First-principles data

cubic perovskite cesium strontium fluoride / r²SCAN+D3(BJ) / volume: 21.5 Å³ per atom
tetragonal AuNi₂Sn in P4₂/mmc, No. 131 / PBE / volume: 15.0 Å³ per atom
cubic germanium monosulfide in Fm3̄m, No. 225 / PBE+SOC / volume: 20.1 Å³ per atom [experimental value: GeS (Pnma): volume 20.54 Å³/atom (diffraction)]
body-centered cubic potassium metal / PBE / volume: 64.3 Å³ per atom [experimental value: volume 71.77 Å³/atom (66 K, diffraction)]
monoclinic CNTi₂V₂ in C2/m, No. 12 / PET-OMAD-S (machine-learned potential) / volume: 11.4 Å³ per atom
trigonal As₂Mg₄S in P3m1, No. 156, P3m1 order with 50% unlike pairs / PBEsol / volume: 26.8 Å³ per atom
monoclinic As₅Ga₈P₃ in P2, No. 3, -0.75% uniaxial strain along [100] / PBEsol / volume: 21.6 Å³ per atom
rock-salt PbSe in Fm-3m, +1% biaxial strain in the (001) plane / PET-MAD-S 1.6 (machine-learned potential) / volume: 30.1 Å³ per atom [experimental value: unstrained PbSe (Fm-3m): volume 28.71 Å³/atom (diffraction)]
triclinic O₈P₄Zr₇ in P1̄, No. 2 / PBE / volume: 16.3 Å³ per atom
tetragonal C₂In₂Mn₃Ru₃ in P4̄m2, No. 115 / MACE-MPA-0 (machine-learned potential) / volume: 13.3 Å³ per atom
tetragonal CuFeOTe in P4/nmm, No. 129, +2.4% biaxial strain in the (001) plane / rev-vdW-DF2 / volume: 18.6 Å³ per atom
hcp cobalt, -2% biaxial strain in the (0001) plane / MACE-MPA-0 (machine-learned potential) / volume: 10.6 Å³ per atom [experimental value: unstrained Co (P63/mmc): volume 11.07 Å³/atom (diffraction)]
rhombohedral Bi₂MgZr in R3̄m, No. 166 / PBEsol / volume: 26.8 Å³ per atom
trigonal OPb₆ in P3̄1c, No. 163 / PBE / volume: 28.9 Å³ per atom
C15 Al₂Sc in Fd3̄m, No. 227 / PBEsol / volume: 17.8 Å³ per atom
Sn2CGe in Cm / PET-MAD-S 1.6 (machine-learned potential) / volume: 21.6 Å³ per atom
GeO2 in Fm-3m / PBEsol / volume: 9.0 Å³ per atom [experimental value: GeO2 (P42/mnm): volume 9.20 Å³/atom (diffraction)]
trigonal MoS₂Se₂W in P3m1, No. 156 / GFN1-xTB (tight binding) / volume: 18.3 Å³ per atom
orthorhombic Al₂AsGa₂P₃ in Amm2, No. 38 / PBE / volume: 21.5 Å³ per atom
rock-salt TiC in Fm-3m, at 2.5 GPa / PET-MAD-S 1.6 (machine-learned potential) / volume: 10.1 Å³ per atom [experimental value: TiC (Fm-3m) at ambient pressure: volume 10.13 Å³/atom (diffraction)]
bixbyite indium(III) oxide, -1% biaxial strain in the (001) plane / r²SCAN / volume: 13.1 Å³ per atom [experimental value: unstrained In2O3 (Ia-3): volume 12.94 Å³/atom (diffraction)]
Hf4Ta3 in Imm2 / LDA / volume: 19.2 Å³ per atom
orthorhombic C₂GeSi₂Sn in Imm2, No. 44, +1.5% biaxial strain in the (010) plane / r²SCAN / volume: 15.1 Å³ per atom
trigonal Ge₃SiSn₂ in P3m1, No. 156, +2% biaxial strain in the (0001) plane / LDA / volume: 25.7 Å³ per atom
monoclinic Ni₂RuSi₈Ti in P2/m, No. 10, at 2 GPa / PET-OMat-S (machine-learned potential) / volume: 14.3 Å³ per atom
hexagonal BiCu₂Sn in P6̄m2, No. 187 / MACE-MPA-0 (machine-learned potential) / volume: 20.6 Å³ per atom
o-hafnia in Pca2₁, No. 29 / revTPSS / volume: 11.1 Å³ per atom [experimental value: HfO2 (P21/c): volume 11.53 Å³/atom (diffraction)]
orthorhombic tridymite (SiO2) in C2221 / MACE-MPA-0 (machine-learned potential) / volume: 15.8 Å³ per atom [experimental value: volume 15.08 Å³/atom (diffraction)]
ZrHfGeN in R3m, +3% uniaxial strain along [0001] / PBEsol / volume: 15.4 Å³ per atom
orthorhombic Au₂PPbSb in Amm2, No. 38, +3% biaxial strain in the (001) plane / SevenNet-l3i5 (machine-learned potential) / volume: 27.1 Å³ per atom
orthorhombic MoN₂W in Pmm2, No. 25, +2% biaxial strain in the (001) plane / PBE / volume: 10.6 Å³ per atom
HfZrO4 in P21 / PBEsol / volume: 11.5 Å³ per atom